- potassium orthovanadate in I-42m, tetragonal, at p = 4 GPa: AM05 volume 18.5 Å³ per atom [experiment: K3VO4 (I-42m) at ambient pressure: volume 17.82 Å³/atom (diffraction)]
- tantala in Pbam, orthorhombic: MACE-MPA-0 (machine-learned potential) volume 17.4 Å³ per atom [experiment: Ta2O5 (Pmmm): volume 12.73 Å³/atom (diffraction)]
- TiW in R-3m, rhombohedral: EAM (force field) volume 17.6 Å³ per atom
- NaLi2F3 in Immm, orthorhombic, at p = 4.5 GPa: r²SCAN+D3(BJ)-ATM volume 8.8 Å³ per atom